## Cr (#229)
SevenNet-l3i5 (machine-learned potential) results
volume: 11.6 Å³/atom
experiment: volume = 11.99 Å³/atom (diffraction)

## cubic perovskite RuBaO3 (#221), -1% [111] uniaxial strain
PBEsol results
remark: doubtful
mean density of states in a window of roughly ±0.2 eV centred on EF: 0.712 states/eV per atom
maximum local spin moment: 0.578 μ_B

## PtPdSe2S2, isolated sheet, uniaxial Δa/a0 = +2.25%, with a the shortest lattice vector
PBEsol results
ionization energy: 5.36 eV

## SnGeSeTe (#160)
rev-vdW-DF2 results
formation enthalpy: -0.28 eV per atom

## CuMn5Se6 (#148)
LDA results
remark: not the ground state
formation enthalpy: -0.29 eV per atom

## Sn5O6 (#14)
PBE0 results
theoretical lowest direct bandgap: 3.240 eV

## CuPt-ordered GaInSb2, uniaxially strained by +2% along [0001], zero transverse strain
PBE+D3(BJ) results
strain-induced change in total energy: 3.309 meV/atom
applied uniaxial stress (σ > 0 for tension): 1.671 GPa

## NbFeAs2Cl2 (#187), (0001) plane strained biaxially by +2%, remaining dimensions unchanged
PBE+D3(BJ) results
net magnetization: 0.06 Bohr magnetons per atom